{"formula": "BiVO3", "sg": "R3m", "xc": "MACE-MPA-0 (machine-learned potential)", "G_Hill [GPa]": 36.15, "Young's modulus E in the Hill approximation [GPa]": 94.44, "elastic modulus C11 [GPa]": 159.5, "elastic modulus C12 [GPa]": 67.88, "elastic modulus C13 [GPa]": 39.79, "elastic modulus C33 [GPa]": 127.9}
{"formula": "Zn3Hg3S5Te", "sg": "P3m1, no. 156", "xc": "PET-OMAD-S (machine-learned potential)", "G_Hill [GPa]": 20.10, "Young's modulus E in the Hill approximation [GPa]": 54.27, "elastic modulus C11 [GPa]": 84.19, "elastic modulus C12 [GPa]": 48.44, "elastic modulus C13 [GPa]": 42.26, "elastic modulus C33 [GPa]": 111.6}
{"formula": "zinc-blende SiGe", "xc": "PBE", "G_Hill [GPa]": 55.30, "Young's modulus E in the Hill approximation [GPa]": 133.1, "total energy with respect to the Imm2 structure [meV atom⁻¹]": 5.87}
{"formula": "Nb3ZrHf2N6", "sg": "P3m1, no. 156", "xc": "MACE-MPA-0 (machine-learned potential)", "G_Hill [GPa]": 100.7, "Young's modulus E in the Hill approximation [GPa]": 270.3, "elastic modulus C11 [GPa]": 407.7, "elastic modulus C12 [GPa]": 198.6, "elastic modulus C13 [GPa]": 241.6, "elastic modulus C33 [GPa]": 379.6}
{"formula": "BaTiO3", "sg": "Pm-3m", "case": "on the lattice of SrTiO3", "xc": "PBE", "G_Hill [GPa]": 129.6, "Young's modulus E in the Hill approximation [GPa]": 324.6, "elastic modulus C11 [GPa]": 379.3, "elastic modulus C12 [GPa]": 137.9, "elastic modulus C44 [GPa]": 135.9, "lab value": "unstrained BaTiO3 (cubic, Pm-3m): Young's modulus 120 GPa (ceramic, above Tc), C11 214 GPa, C12 140 GPa, C44 119 GPa; unstrained BaTiO3 (tetragonal, P4mm): shear modulus 67 GPa (293 K, polycrystal average from single-crystal data)"}
{"formula": "sphalerite (ZnS)", "xc": "PET-OMat-S+D3(BJ) (machine-learned potential)", "G_Hill [GPa]": 33.10, "Young's modulus E in the Hill approximation [GPa]": 86.77, "elastic modulus C11 [GPa]": 102.5, "elastic modulus C12 [GPa]": 63.36, "elastic modulus C44 [GPa]": 47.02, "Poisson's ratio (Hill)": 0.311, "lab value": "shear modulus 31.8 GPa (β, polycrystal), Young's modulus 75 GPa (zincblende), C11 104.6 GPa (zincblende, 300 K), C12 62.7 GPa (zinc blende), C44 46.13 GPa (single crystal, 300 K), Poisson's ratio 0.32 (295 K, Voigt-Reuss-Hill average of measured elastic constants)"}
{"formula": "wurtzite ZnSe", "xc": "PBEsol", "G_Hill [GPa]": 27.95, "Young's modulus E in the Hill approximation [GPa]": 73.28, "elastic modulus C11 [GPa]": 104.5, "elastic modulus C12 [GPa]": 49.56, "elastic modulus C13 [GPa]": 37.63, "lab value": "ZnSe (F-43m): shear modulus 29.1 GPa, Young's modulus 70.97 GPa"}
{"formula": "CuAgCo", "sg": "P3m1, no. 156", "xc": "EAM (force field)", "G_Hill [GPa]": 38.64, "Young's modulus E in the Hill approximation [GPa]": 105.7, "elastic modulus C11 [GPa]": 199.3, "elastic modulus C12 [GPa]": 105.2, "elastic modulus C13 [GPa]": 93.61, "elastic modulus C33 [GPa]": 219.0}
{"formula": "CdPb2Te3", "sg": "P-3m1, no. 164", "xc": "r2SCAN", "G_Hill [GPa]": 18.07, "Young's modulus E in the Hill approximation [GPa]": 47.90, "elastic modulus C11 [GPa]": 68.41, "elastic modulus C12 [GPa]": 34.47, "elastic modulus C13 [GPa]": 34.80}
{"formula": "Zr2HfCN2", "sg": "P3m1, no. 156", "xc": "PET-OMat-S (machine-learned potential)", "G_Hill [GPa]": 145.4, "Young's modulus E in the Hill approximation [GPa]": 360.8, "elastic modulus C11 [GPa]": 423.3, "elastic modulus C12 [GPa]": 129.3, "elastic modulus C13 [GPa]": 146.9, "elastic modulus C33 [GPa]": 395.5}
{"formula": "Al2CuRh", "sg": "P4/mmm, no. 123", "xc": "SevenNet-0 (machine-learned potential)", "remark": "doubtful: it relaxed to a cell whose proportions differ from the given one's by over 8%", "G_Hill [GPa]": 34.26, "Young's modulus E in the Hill approximation [GPa]": 96.09, "elastic modulus C11 [GPa]": 189.1, "elastic modulus C12 [GPa]": 146.3, "elastic modulus C13 [GPa]": 146.4, "elastic modulus C33 [GPa]": 221.4}
{"formula": "Cu2HgPbTe4", "sg": "I-42m", "xc": "PET-MAD-S 1.6 (machine-learned potential)", "G_Hill [GPa]": 11.24, "Young's modulus E in the Hill approximation [GPa]": 31.05, "elastic modulus C11 [GPa]": 52.52, "elastic modulus C12 [GPa]": 38.08, "elastic modulus C13 [GPa]": 39.49, "elastic modulus C33 [GPa]": 54.45}